Calculated properties

HSE06@PBE gives substitutional P on the O site (site 2 of 5) in GeSiO4 (space group C2, No. 5) (sublattice concentration 1/24) (remark: doubtful) a calculated maximum bandgap in the neighbourhood of the Fermi energy of 2.716 eV.

HSE06@PBE gives the (11-20) facet of MgCdTe2 (space group P3m1, No. 156) (6.9 Å thick film) a conduction band minimum below the vacuum level of 3.13 eV.

PET-OMat-S (machine-learned potential) predicts that GaInSb2 (space group P3m1, No. 156) has a Voigt–Reuss–Hill shear modulus of 20.87 GPa, a VRH-averaged elastic modulus E of 53.10 GPa, a stiffness matrix element C11 of 68.27 GPa, a stiffness matrix element C12 of 27.68 GPa, a stiffness matrix element C13 of 19.12 GPa and a stiffness matrix element C33 of 80.81 GPa.

PBE predicts that Ca3NSb (space group Pm-3m) has a calculated bandgap of 0.41 eV.

PBEsol gives a neutral Si vacancy defect (site 2 of 4) in Si4CGe3 (space group R3m, No. 160) (32-atom simulation cell) a density of states within about 0.4 eV of the Fermi energy of 0.205 states/eV per atom.

Measurements on Pt2Al3 (P-3m1) find a = 4.207, c = 5.173 Å (Ni2Al3 type, powder XRD with LaB6 standard). PBEsol gives Pt2Al3 (space group P-3m1) a lattice parameter a of 4.203 Å and a c-axis lattice parameter of 5.187 Å.

SevenNet-0 (machine-learned potential) predicts that YInO3 (yttrium indium oxide) (space group Pm, No. 6) (remark: doubtful: the cell and its end members may not have kept one structure) has an energy of mixing ΔE_mix (reference states: Y2O3 and In2O3, both in space group P21/m) of 13.89 meV per atom.

LDA predicts that a thin film exposing the (100) face of SnMg (~11 Å thick, indexed on the ordered crystal's axes, outermost Mg replaced by Cd) (remark: doubtful) has a density of states within about 0.2 eV of the Fermi energy of 0.373 states/eV per atom.

SevenNet-l3i5 (machine-learned potential) gives PdIrGe (space group P4/nmm, No. 129) (remark: without LO-TO splitting) a highest-frequency Γ mode without LO–TO splitting of 248 1/cm.

AM05 predicts that the (0001) surface of beta-Si3N4 (space group P63/m) (5.8 Å film) has a VBM depth below vacuum of 6.04 eV.

r2SCAN predicts that a thin film exposing the (001) face of Ag (elemental silver) (roughly 10 Å in thickness, outermost Ag sites occupied by Ti) has a total magnetic moment per atom of 0.88 Bohr magnetons per atom.

PBE0@PBE predicts that the (110) surface of H4NBr (space group P-43m) (11.2 Å film) has a calculated bandgap of 5.68 eV.